HSE06 run on Sc2IrCo (space group Fm-3m) finished: net magnetic moment μ = 0.10 μ_B/atom
PBEsol run on W2Co5Ir5 (space group Pmmm), superlattice with 1/1 periodicity finished: net magnetic moment μ = 0.08 μ_B/atom
PBEsol run on CrHfN2 (space group I41/amd) finished: net magnetic moment μ = 0.64 μ_B/atom
PBEsol run on Fe2NiGa (space group F-43m) finished: net magnetic moment μ = 1.19 μ_B/atom; vs measured: saturation moment per atom 1.222 μB (inverse Heusler, Hg2CuTi type, SQUID magnetometry)